First-principles data

Task: estimate the DFT-HSE06 result for TlSe-type TlInS2 in I4/mcm.
Answer: calculated lowest direct bandgap 1.40 eV
Experiment gives TlInS2 (monoclinic layered, C2/c) a smallest direct gap of 2.28 eV (300 K, optical measurements).

Task: estimate the r2SCAN+rVV10 result for Cs₃LaBr₆ in C2/c, no. 15.
Answer: calculated bandgap energy 4.40 eV

Task: estimate the DFT-r2SCAN result for KCaPt4Si2 in P4/mmm.
Answer: E_f -0.66 eV/atom

Q: What does DFT-HSE06 give for RbSrAs in P4/nmm, no. 129?
A: The calculated bandgap energy is 1.54 eV.

Q: What does DFT-PBE give for Cu₃B₄S₈ in P4̄, no. 81?
A: The cell volume per atom is 14.8 A^3/atom.

Task: estimate the DFT-r2SCAN result for CdCl2-type nickel dibromide.
Answer: E_f -0.71 eV/atom
When NiBr2 (R-3m) is measured, the formation enthalpy is -50.7 kcal/mol (298 K).

Q: What does DFT-r2SCAN give for TlRuO₃ in R3̄c, no. 167?
A: The mass per unit volume is 7.01 g cm⁻³, the E_hull (compound itself excluded from the hull) is -6 meV/atom and the cohesive energy is 4.43 eV/atom.

Task: estimate the DFT-r2SCAN result for calcite lutetium borate in R3̄c, no. 167.
Answer: mass per unit volume 6.89 g cm⁻³, E_hull (compound itself excluded from the hull) 13 meV/atom and cohesive energy 7.13 eV/atom
Experimentally, LuBO3 (phase not stated) has a density of 6.9 g/cm³.

Q: What does r2SCAN+rVV10 give for RbTaS₃ in Pna2₁, no. 33?
A: The net spin moment is 0.00 μ_B/atom.

Q: What does DFT-PBE give for TiNb₂ in P4/mmm, no. 123?
A: The net spin moment is 0.00 μ_B/atom.

Task: estimate the the RPA on formation and cohesion (on PBEsol's orbitals) result for calcite-type AlBO3 in R-3c.
Answer: RPA formation energy -2.97 eV/atom and RPA cohesive energy 6.15 eV/atom

Q: What does DFT-r2SCAN give for Na3BiCdO5 in P-1?
A: The mass per unit volume is 6.03 g cm⁻³, the E_hull (compound itself excluded from the hull) is 2 meV/atom and the cohesive energy is 3.57 eV/atom.